Co2VGe2 [I4/mmm] was studied in HSE06 (remark: doubtful: the cells may be in different spin or electronic states, so their differences needn't come from the stated change), where its average volume per atom equals 13.9 Å3/atom.

Within SevenNet-l3i5 (machine-learned potential), intermetallic Y<sub>2</sub>Ni<sub>2</sub>Sn [P4/mbm, no. 127] is found to have an average volume per atom of 20.2 Å3/atom.

In the lab, GeTe (Fm-3m) shows a volume of 27.27 Å³/atom (diffraction). GeTe [P4/m, no. 83] was studied in vdW-DF3-opt2, where its average volume per atom equals 31.2 Å3/atom.

Sc<sub>2</sub>Cu<sub>4</sub>Ni<sub>2</sub>Ge (scandium copper nickel germanide) [C2/m, no. 12] was studied in SevenNet-0 (machine-learned potential), where its average volume per atom equals 14.1 Å3/atom.

Within PBEsol, Co<sub>4</sub>Cu<sub>3</sub>NiP<sub>4</sub> (cobalt copper nickel phosphide) [I-42m, no. 121] is found to have an average volume per atom of 11.0 Å3/atom.

ordered TiCoCuGa<sub>0.5</sub>Al<sub>0.25</sub>In<sub>0.25</sub> [I-42m, no. 121] was studied in r2SCAN, where its average volume per atom equals 13.1 Å3/atom.

Ba<sub>2</sub>ZnBiSb (barium zinc bismuth antimonide) [Cmc2<sub>1</sub>, no. 36] was studied in PBEsol, where its average volume per atom equals 36.0 Å3/atom.

Within MACE-MPA-0 (machine-learned potential), K<sub>2</sub>PbGe<sub>2</sub>Se<sub>4</sub> [C2/m, no. 12] is found to have an average volume per atom of 29.6 Å3/atom.